In experiments on ZnO (P63mc) at ambient pressure, the bulk modulus is 143.6 GPa (ultrasonics).
Task: estimate the PET-OMAD-S (machine-learned potential) result for ZnO [No. 216] (at 1.5 GPa).
Answer: incompressibility 150 GPa

When CeO2 (Fm-3m) is measured, the smallest direct gap is 3.27 eV (cubic fluorite, powder, UV-vis absorption).
Task: estimate the LDA result for ceria (CeO2) [Fm-3m].
Answer: calculated Eg^dir 1.958 eV

Q: What does PBEsol give for IrRhAl2 [P3m1]?
A: The Debye temperature from elastic wave velocities is 347.3 K.

Q: What does PBE+D3(BJ)+SOC give for rock-salt BaS (+1% biaxial strain in the (001) plane, other dimensions held)?
A: The hole effective mass (harmonic mean over directions) is 0.570 mₑ.

Q: What does PBE0@PBE give for AlB3N4 [No. 115] (-2.25% biaxial strain in the (100) plane, other dimensions held)?
A: The calculated energy band gap is 5.1 eV.

In experiments on Nb3Ga (Pm-3n), the band gap is 0 eV (A15, a metal, no gap).
Task: estimate the SCAN result for A15 Nb3Ga.
Answer: calculated energy band gap 0.0 eV

Task: estimate the PBEsol result for VZrC2 [No. 187].
Answer: single-crystal elastic constant C13 84.69 GPa, single-crystal elastic constant C33 551.9 GPa, single-crystal elastic constant C44 131.0 GPa, ħω_p (directional average) 3.586 eV, ħω_p,ab 2.628 eV and c-axis unscreened plasma energy 4.975 eV

Task: estimate the PBEsol result for HgAl2C2 [No. 164].
Answer: volume 13 Å3/atom

Task: estimate the PBEsol result for TiTaVC2 [No. 160].
Answer: bulk resistivity × MFP, c direction 20.40 10⁻¹⁶ Ω m²

Task: estimate the PBEsol result for TiRhAl2 [P4/mmm] (on the lattice of TiAgAl2) (remark: without LO-TO splitting).
Answer: top zone-centre optical mode 353 cm-1

Q: What does r2SCAN give for rock-salt TiC (+1.6% biaxial strain in the (001) plane, other dimensions held)?
A: The calculated energy band gap is 0.0 eV.

When SrO (Fm-3m) is measured, the volume is 17.01 Å³/atom (diffraction).
Task: estimate the PBE result for rock-salt SrO.
Answer: volume 18 Å3/atom

Task: estimate the PBE result for NaTiSe2 [No. 166].
Answer: near-Fermi-level density of states (DOS, window half-width ≈ 0.2 eV) 0.421 states/eV per atom, average Fermi velocity 1.776 10⁵ m/s, spin polarization near the Fermi level 87.52 % and maximum spin magnetic moment on a single atom 1.132 Bohr magnetons

Experimentally, GeS (amorphous) has a density of 3.31 g/cm³.
Q: What does r2SCAN give for GeS [No. 187]?
A: The calculated density is 4.391 g/cm³, the nearest-neighbor distance averaged over all atoms is 2.725 Å, the length of lattice vector a is 3.604 Å, the c lattice constant is 3.520 Å and the mean bond length between the Ge site and its 6 nearest neighbours is 2.725 Å.

Task: estimate the MACE-MPA-0 (machine-learned potential) result for WMoCAl [No. 156].
Answer: single-crystal elastic constant C44 92.00 GPa, Poisson's ratio (Voigt–Reuss–Hill average) 0.304, polycrystalline longitudinal sound velocity 5.825 km s⁻¹, transverse sound velocity vt of the polycrystalline aggregate 3.088 km s⁻¹ and Debye temperature from elastic wave velocities 435.5 K

Task: estimate the PET-OMAD-S (machine-learned potential) result for BaMg2P2 [No. 164].
Answer: volume 25 Å3/atom

Q: What does SCAN give for ZrHfC2 [No. 187] (on the lattice of ZrWC2)?
A: The near-Fermi-level density of states (DOS, window half-width ≈ 0.2 eV) is 0.141 states/eV per atom.

Q: What does r2SCAN give for zinc-blende AlP (+3.6% shear strain between [110] and [001])?
A: The energy relative to the unstrained structure is 5.597 meV atom⁻¹ and the shear stress σs is 2.437 GPa.

Task: estimate the PBEsol result for CdHgS2 [No. 156] (at 2 GPa).
Answer: calculated Eg^dir 0.164 eV

Q: What does PBEsol give for AuCu3-type ScGa3 (-1.5% biaxial strain in the (111) plane)?
A: The near-Fermi-level density of states (DOS, window half-width ≈ 0.2 eV) is 0.425 states/eV per atom, the ħω_p (directional average) is 6.859 eV, the ħω_p,ab is 6.777 eV, the c-axis unscreened plasma energy is 7.022 eV, the ⟨ρλ⟩ (orientational average) is 9.353 10⁻¹⁶ Ω m² and the resistivity–mean free path product in the basal plane is 9.582 10⁻¹⁶ Ω m².

Measurements on unstrained Cu (Fm-3m) find a plasma energy of 8.9 eV and a plasma energy of 9.3 eV (bulk, Drude parameter).
Task: estimate the LDA result for fcc Cu (-1.5% biaxial strain in the (001) plane).
Answer: near-Fermi-level density of states (DOS, window half-width ≈ 0.2 eV) 0.276 states/eV per atom, average Fermi velocity 11.52 10⁵ m/s, ħω_p (directional average) 9.555 eV, ħω_p,ab 9.543 eV, c-axis unscreened plasma energy 9.579 eV and ⟨ρλ⟩ (orientational average) 6.253 10⁻¹⁶ Ω m²

Q: What does PBEsol give for HfZrNb2N4 [P-6m2]?
A: The lowest zone-center optical phonon frequency (negative if imaginary) is 91.76 cm-1, the phonon-limited in-plane resistivity ρab at room temperature is 34.60 uOhm cm, the phonon-limited resistivity along the c axis at room temperature is 17.91 uOhm cm, the e-ph coupling constant is 0.453 and the electronic mean free path ℓ at room temperature is 5.679 nm.

Q: What does MACE-MPA-0 (machine-learned potential) give for TiAlN2 [No. 115]?
A: The volume is 11 Å3/atom.

Q: What does PBEsol give for CuRu3Al2 [No. 164] (on the lattice of NbRu3Al2)?
A: The phonon-limited in-plane resistivity ρab at room temperature is 37.49 uOhm cm, the phonon-limited resistivity along the c axis at room temperature is 49.16 uOhm cm, the e-ph coupling constant is 0.663 and the electronic mean free path ℓ at room temperature is 2.249 nm.